According to PET-OMAD-S (machine-learned potential), HfO₂ (hafnium oxide) in Pbca, orthorhombic has a volume of 11.4 Å³ per atom. Measurements on it find a volume of 11.04 Å³/atom (diffraction).